Task: estimate the r2SCAN-L result for Mg3SSe2 [P3m1].
Answer: hole effective mass (harmonic mean over directions) 0.878 m₀

Task: estimate the PET-MAD-S 1.6 (machine-learned potential) result for Na2ScInBr6 [R3].
Answer: lowest zone-center optical phonon frequency (negative if imaginary) 38.57 cm⁻¹

Q: What does r²SCAN give for Ga₃P₂Sb [P4̄m2, tetragonal]?
A: The average volume per atom is 22.9 Å³ per atom.

Task: estimate the r²SCAN result for AlGaV2O8 [Cm].
Answer: highest Γ-point phonon frequency of the simulation cell 974.5 cm⁻¹ and energy relative to the composition-weighted average of AlVO₄ and GaVO₄ in their C2/m forms 5.088 meV per atom

Task: estimate the LDA result for AlBP2 [Cm].
Answer: average volume per atom 15.4 Å³ per atom

Q: What does HSE12s give for MnPbSeTe [Pmn2₁, orthorhombic] (remark: not the ground state)?
A: The theoretical band-gap energy is 0.89 eV.

Q: What does TM give for layered hexagonal MgMoN₂ (under uniaxial strain of +2% in the [0001] direction)?
A: The average volume per atom is 9.8 Å³ per atom.
As measured, unstrained MgMoN2 (P63/mmc) has a volume of 9.68 Å³/atom (298 K, diffraction).

Q: What does GGA-PBEsol give for Fe₂Ni₂Ga [R3̄m, rhombohedral]?
A: The C13 is 96.83 GPa, the C33 is 351.4 GPa, the C44 is 53.77 GPa, the highest spin magnetic moment among all atomic sites is 2.452 Bohr magnetons, the Poisson's ratio ν_H in the Hill approximation is 0.384 and the longitudinal sound velocity v_l (polycrystalline) is 5.403 km s⁻¹.

Q: What does optB88-vdW give for ZnCdHg2S4 [I-4]?
A: The aggregate shear-wave velocity V_S is 1.677 km s⁻¹ and the θ_D from the mean sound velocity is 192.3 K.

Task: estimate the TPSS result for cesium bromodichloride (CsBrCl₂) [R3̄m, rhombohedral].
Answer: E_form -1.13 eV per atom

Task: estimate the TPSS result for Zn₂PbO₄ [Cmmm, orthorhombic].
Answer: density of states within about 0.2 eV of the Fermi energy 0.127 states/eV per atom

Task: estimate the HSE06 result for Pb₃HgTe₄ [Pm, monoclinic].
Answer: theoretical lowest direct bandgap 1.356 eV

Task: estimate the optB86b-vdW result for ordered LuSi₀.₇₅Ge₀.₂₅S [I4̄2m, tetragonal] (remark: doubtful: it includes the strain energy of another functional's geometry).
Answer: E_form -1.38 eV per atom

Q: What does r2SCAN+D3(BJ) give for SrBi₂O₄ [C2/m, monoclinic] ((100) in-plane biaxial strain of +1.5%, no out-of-plane cell relaxation)?
A: The lowest zone-center optical phonon frequency (negative if imaginary) is 34.16 cm⁻¹.

Q: What does LDA give for Mg3CdSSeTe2 [Cm] (at 3 GPa)?
A: The average volume per atom is 27.0 Å³ per atom.

Q: What does SG4 give for TaNbWRu₃ [Pm, monoclinic]?
A: The E_form is -0.16 eV per atom.